First-principles data

Within SevenNet-0+D3(BJ) (machine-learned potential), hexagonal Lu$_{4}$P$_{2}$O$_{3}$ in P$\bar{6}$m2, #187 is found to have a volume of 16.8 Å³ per atom.

SiC in Pmm2 was studied in PET-MAD-S 1.6 (machine-learned potential), where its volume equals 10.6 Å³ per atom. Experiment gives SiC (R3m) a volume of 10.33 Å³/atom (diffraction).

La5Co2Al2Sn in Cmcm was studied in PBE, where its volume equals 26.3 Å³ per atom.

Within PET-MAD-S 1.6+D3(BJ) (machine-learned potential), monoclinic yttrium gallium aluminum nitride (YGaAlN$_{3}$) in Cm, #8 is found to have a volume of 12.7 Å³ per atom.

Within LDA, trigonal ordered MoS$_{0.5}$Se$_{1.5}$ in P3m1, #156 ([0001] axis strained uniaxially by +1.2%) is found to have a volume of 19.2 Å³ per atom.

Within MACE-MPA-0 (machine-learned potential), orthorhombic intermetallic Fe$_{2}$CoPt in Pmm2, #25 (remark: doubtful: it relaxed to a cell whose proportions differ from the given one's by over 8%) is found to have a volume of 12.9 Å³ per atom.

tetragonal intermetallic Ti$_{2}$Ag in I4/mmm, #139 was studied in rev-vdW-DF2, where its volume equals 17.1 Å³ per atom.

orthorhombic HfGeO$_{4}$ in Cmmm, #65 was studied in PBEsol, where its volume equals 10.9 Å³ per atom. In experiments on HfGeO4 (I41/a), the volume is 10.34 Å³/atom (diffraction).

fluorite-type NiSi$_{2}$ (at 9 GPa) was studied in PW91, where its volume equals 12.8 Å³ per atom. Experimentally, NiSi2 (Fm-3m) at ambient pressure has a volume of 13.17 Å³/atom (diffraction).

rhombohedral titanium tungsten nitride (TiWN$_{2}$) in R$\bar{3}$m, #166 (at 16 GPa) was studied in PET-OMAD-S (machine-learned potential), where its volume equals 9.2 Å³ per atom.

orthorhombic ordered PbTe$_{0.5}$S$_{0.5}$ in Fmmm, #69 (at 4 GPa) was studied in PET-OMAD-S (machine-learned potential), where its volume equals 25.5 Å³ per atom.

Within PBEsol, orthorhombic strontium ruthenium oxide (SrRuO$_{3}$) in Imma, #74 is found to have a volume of 11.9 Å³ per atom. Measurements on SrRuO3 (Pnma) find a volume of 12.08 Å³/atom (diffraction).

trigonal Cd$_{3}$SeTe$_{2}$ in P$\bar{3}$m1, #164 was studied in revTPSS, where its volume equals 26.0 Å³ per atom.

Within PBE, hexagonal strontium titanium oxide (SrTiO$_{3}$) in P6$_{3}$/mmc, #194 (biaxially strained by +3.6% in the (0001) plane) is found to have a volume of 13.3 Å³ per atom. As measured, unstrained SrTiO3 (Pm-3m) has a volume of 11.91 Å³/atom (diffraction).

Within SevenNet-l3i5 (machine-learned potential), hexagonal zirconium aluminum carbide (Zr$_{4}$Al$_{3}$C$_{6}$) in P6$_{3}$/mmc, #194 (at 2.5 GPa) is found to have a volume of 12.3 Å³ per atom.

monoclinic sodium silver bromide (NaAg$_{4}$Br$_{5}$) in C2/m, #12 (biaxially strained by +1.6% in the (001) plane) was studied in GFN1-xTB (tight binding), where its volume equals 24.9 Å³ per atom.

Within MACE-MPA-0 (machine-learned potential), tetragonal GeO$_{2}$ in I$\bar{4}$m2, #119 is found to have a volume of 17.9 Å³ per atom. Experimentally, GeO2 (P42/mnm) has a volume of 9.23 Å³/atom (diffraction).

ZnS in P63mc (at 12 GPa, started as P63mc) was studied in PBEsol, where its volume equals 17.1 Å³ per atom. Experiment gives ZnS (4-layer polytype, P63mc) at ambient pressure a volume of 19.81 Å³/atom (diffraction).

Within Tersoff (force field), trigonal CSi$_{3}$ in P3m1, #156 (biaxially strained by -1% in the (0001) plane) is found to have a volume of 14.2 Å³ per atom.

rhombohedral cadmium tin sulfide (CdSn$_{3}$S$_{4}$) in R$\bar{3}$m, #166 ([0001] axis strained uniaxially by +1.5%) was studied in PBE, where its volume equals 24.1 Å³ per atom.

Within AM05, Ag3Sb in Pmm2 is found to have a volume of 18.8 Å³ per atom. As measured, it has a volume of 18.93 Å³/atom (diffraction).

Within PBEsol, Hf4ZrN5 in I4/mmm (+1% biaxial strain in the (001) plane) is found to have a volume of 11.6 Å³ per atom.

Within PBEsol, hexagonal intermetallic AuAg$_{3}$In$_{2}$ in P$\bar{6}$m2, #187 (biaxially strained by +1.2% in the (0001) plane) is found to have a volume of 18.8 Å³ per atom.

Ta5C3Si2 in C2/m (at 3 GPa) was studied in LDA, where its volume equals 12.6 Å³ per atom.

Al2PAs in Pm (-0.8% uniaxial strain along [010]) was studied in GFN1-xTB (tight binding), where its volume equals 21.4 Å³ per atom.

orthorhombic sodium lithium tantalum oxide (NaLiTa$_{2}$O$_{6}$) in Amm2, #38 was studied in PBE, where its volume equals 12.6 Å³ per atom.

hexagonal intermetallic MoPt in P$\bar{6}$m2, #187 was studied in r2SCAN, where its volume equals 15.3 Å³ per atom.

Within rev-vdW-DF2, hexagonal molybdenum vanadium sulfide (MoVS$_{4}$) in P$\bar{6}$m2, #187 (at 1 GPa) is found to have a volume of 17.1 Å³ per atom.

Within PBEsol, Sb4O5S5 in P-1 is found to have a volume of 21.9 Å³ per atom.

WTiO4 in Cmmm was studied in LDA, where its volume equals 10.5 Å³ per atom.

tetragonal strontium aluminum lead oxide (SrAl$_{2}$PbO$_{6}$) in P4/mmm, #123 was studied in PBEsol, where its volume equals 10.7 Å³ per atom.

triclinic Ca$_{2}$MgH$_{4}$As$_{2}$O$_{10}$ in P$\bar{1}$, #2 was studied in PBEsol, where its volume equals 10.4 Å³ per atom.